First-principles data

According to DFT-PBEsol, MnP-type PdSi [Pnma] has a V/N of 14.6 A^3/atom. When PdSi (Pnma) is measured, the volume is 14.65 Å³/atom (diffraction).